DFT results

Calculations on MgAs₂ (I4₁22, no. 98) with r2SCAN yield a formation energy of -0.42 eV/atom. With r²SCAN+U, we obtain for VP₂O₇ (P2₁, no. 4) a formation energy of -2.46 eV/atom. With r²SCAN+U, we obtain for Ca₃Fe₃(AsO₄)₄ (P2₁/c, no. 14) a formation energy of -2.06 eV/atom. With r2SCAN, we obtain for SiAs₄Te₇ (P3̄m1, no. 164) a formation energy of 0.06 eV/atom. Calculations on rock salt LiCl (Fm3̄m, no. 225) with r²SCAN+rVV10 yield a formation energy of -2.12 eV/atom. As measured, it has a formation enthalpy of -408.5 kJ/mol (compiled standard enthalpy). Calculations on BaSr₂O₃ (P3̄m1, no. 164) with r2SCAN yield a formation energy of -2.86 eV/atom. With r2SCAN, we obtain for Th₃As₂N₂ (C2/m, no. 12) a formation energy of -1.80 eV/atom. With r²SCAN+rVV10, we obtain for KMnO₄ (P2₁/c, no. 14) (NM calculation) a formation energy of -1.59 eV/atom. In the lab, KMnO4 (Pnma) shows a formation enthalpy of -813.4 kJ/mol (298 K).